{"compound": "tetradymite-type Sb₂SeTe₂", "space_group": "No. 166", "system": "-1.6% biaxial strain in the (0001) plane", "method": "vdW-DF-C09", "lowest optical phonon at the zone centre (negative if imaginary) [cm⁻¹]": 53.37}
{"compound": "tetragonal Al₂CoPt", "space_group": "No. 123", "method": "DFT (PBEsol)", "volume [Å³/atom]": 12.8}
{"compound": "CoNiAl", "space_group": "F-43m", "method": "DFT (PBEsol)", "net magnetic moment [μB/atom]": 0.53}
{"compound": "beta-CuPd", "experiment": "band gap 0 eV (metallic, no gap)", "method": "rSCAN", "calculated band gap [eV]": 0.00}
{"compound": "tetragonal F₂S₂SrZr", "space_group": "No. 99", "method": "SevenNet-0 (machine-learned potential)", "lowest optical phonon at the zone centre (negative if imaginary) [cm⁻¹]": 63.66}
{"compound": "monoclinic O₈Si₃W", "space_group": "No. 5", "system": "+1% uniaxial strain along [001]", "method": "DFT (PBEsol)", "volume [Å³/atom]": 16.5}
{"compound": "triclinic BaCr₂O₈V₂", "space_group": "No. 1", "method": "PBE+U", "formation energy [eV/atom]": -2.55}
{"compound": "InGa2As3", "space_group": "Pm", "system": "Pm order with 44% unlike pairs", "method": "PET-MAD-S 1.6 (machine-learned potential)", "energy relative to the Pm order with 50% unlike pairs [meV/atom]": -1.965}